{"formula": "monoclinic Co3PtGeSi3", "sg": "Pm, No. 6", "case": "+1.2% equibiaxial strain in (001)", "xc": "MACE-MPA-0 (machine-learned potential)", "atomic volume [Å3/atom]": 13.1}
{"formula": "orthorhombic Ni2Co3Si10", "sg": "Immm, No. 71", "case": "[100] axis strained uniaxially by +2.4%", "xc": "MS2", "atomic volume [Å3/atom]": 12.7}
{"formula": "trigonal V2ScK2CsO8", "sg": "P-3m1, No. 164", "case": "[11-20] axis strained uniaxially by -3%", "xc": "PBE", "atomic volume [Å3/atom]": 16.5}
{"formula": "monoclinic InSc4YN6", "sg": "Cm, No. 8", "case": "+2% equibiaxial strain in (100)", "xc": "PBEsol", "atomic volume [Å3/atom]": 12.3}
{"formula": "tetragonal NbTaTiC3", "sg": "I4mm, No. 107", "case": "+0.8% equibiaxial strain in (001)", "xc": "LDA", "atomic volume [Å3/atom]": 10.6}
{"formula": "monoclinic TaW2Si6", "sg": "C2/m, No. 12", "xc": "PET-OMat-S (machine-learned potential)", "atomic volume [Å3/atom]": 14.0}
{"formula": "InGaAlN3", "sg": "Cm", "case": "+1% uniaxial strain along [100]", "xc": "SevenNet-0 (machine-learned potential)", "atomic volume [Å3/atom]": 12.7}
{"formula": "PbZrO3", "sg": "Amm2", "case": "-1.6% biaxial strain in the (001) plane", "xc": "PBEsol", "atomic volume [Å3/atom]": 14.2, "experimental value": "unstrained PbZrO3 (Amm2): volume 14.36 Å³/atom (diffraction)"}
{"formula": "hexagonal TlZn3PAs2", "sg": "P-6m2, No. 187", "xc": "optB88-vdW", "atomic volume [Å3/atom]": 22.9}
{"formula": "hexagonal GaP", "xc": "MACE-MPA-0 (machine-learned potential)", "atomic volume [Å3/atom]": 21.0, "experimental value": "GaP (F-43m): volume 20.24 Å³/atom (diffraction)"}
{"formula": "tetragonal Al2Cu", "sg": "I4/mmm, No. 139", "case": "+2.4% equibiaxial strain in (001)", "xc": "r2SCAN", "atomic volume [Å3/atom]": 14.6, "experimental value": "unstrained Al2Cu (I4/mcm): volume 14.96 Å³/atom (diffraction)"}
{"formula": "tetragonal Nb3P", "sg": "I-42m, No. 121", "case": "under 20 GPa", "xc": "PET-OMat-S (machine-learned potential)", "atomic volume [Å3/atom]": 15.3}
{"formula": "trigonal MnPbPAs", "sg": "P3m1, No. 156", "xc": "MACE-MPA-0 (machine-learned potential)", "atomic volume [Å3/atom]": 20.3}
{"formula": "Ti", "sg": "Im-3m", "xc": "LAK", "atomic volume [Å3/atom]": 18.0, "experimental value": "volume 17.68 Å³/atom (298 K, diffraction)"}
{"formula": "Sn3C", "sg": "Pmn21", "xc": "PBEsol", "atomic volume [Å3/atom]": 23.8}
{"formula": "monoclinic TaGaAs2I2", "sg": "Pm, No. 6", "case": "under 1 GPa", "xc": "PBE+D3(BJ)", "atomic volume [Å3/atom]": 24.9}
{"formula": "51R-SiC", "xc": "r2SCAN", "atomic volume [Å3/atom]": 10.3, "experimental value": "volume 10.34 Å³/atom (51-layer polytype, diffraction)"}
{"formula": "bct Sn", "sg": "I4/mmm, No. 139", "xc": "SevenNet-0 (machine-learned potential)", "atomic volume [Å3/atom]": 27.9, "experimental value": "volume 29.51 Å³/atom (diffraction)"}
{"formula": "orthorhombic AgPd3", "sg": "Cmmm, No. 65", "xc": "MACE-MPA-0 (machine-learned potential)", "atomic volume [Å3/atom]": 16.0}
{"formula": "tetragonal TiSnBa2O6", "sg": "P4/mmm, No. 123", "case": "starting from the P4/mmm structure", "xc": "PBE", "atomic volume [Å3/atom]": 13.8}
{"formula": "tetragonal PbPt6Sb", "sg": "P4/mmm, No. 123", "xc": "PBE", "atomic volume [Å3/atom]": 17.3}
{"formula": "orthorhombic Ga2MnTi", "sg": "Cmmm, No. 65", "xc": "PBEsol", "atomic volume [Å3/atom]": 14.0}
{"formula": "orthorhombic TaZrSi2", "sg": "Pmc21, No. 26", "xc": "PET-OMat-S (machine-learned potential)", "atomic volume [Å3/atom]": 16.4}
{"formula": "trigonal Al3As2Sb", "sg": "P3m1, No. 156", "xc": "PBEsol", "atomic volume [Å3/atom]": 25.0}
{"formula": "tetragonal ordered Sc0.5Ga0.5N", "sg": "P4/mmm, No. 123", "xc": "PBEsol", "atomic volume [Å3/atom]": 10.5}
{"formula": "K4ZnP2", "sg": "C2221", "case": "+1.5% biaxial strain in the (001) plane", "xc": "LDA", "atomic volume [Å3/atom]": 29.5, "experimental value": "unstrained K4ZnP2 (R-3m): volume 34.53 Å³/atom (diffraction)"}
{"formula": "zinc-blende CuCl", "sg": "F-43m", "case": "+1% uniaxial strain along [001]", "xc": "PBEsol", "atomic volume [Å3/atom]": 18.6, "experimental value": "unstrained CuCl (F-43m): volume 19.90 Å³/atom (diffraction)"}
{"formula": "L12 MnPt3", "case": "in the ferromagnetic phase", "xc": "PBE", "atomic volume [Å3/atom]": 15.1, "experimental value": "MnPt3 (Pm-3m): volume 14.83 Å³/atom (diffraction)"}
{"formula": "rhombohedral Li5Sb", "sg": "R32, No. 155", "xc": "PET-MAD-S 1.6 (machine-learned potential)", "atomic volume [Å3/atom]": 18.2}
{"formula": "zinc-blende GeC", "sg": "F-43m, No. 216", "xc": "PET-MAD-S 1.6+D3(BJ) (machine-learned potential)", "atomic volume [Å3/atom]": 11.8}
{"formula": "MgCuO2", "sg": "P4/mmm", "xc": "PBE+D3(BJ)", "atomic volume [Å3/atom]": 10.0}
{"formula": "monoclinic MoZrTi2Si4", "sg": "C2/m, No. 12", "xc": "PBE", "atomic volume [Å3/atom]": 15.9}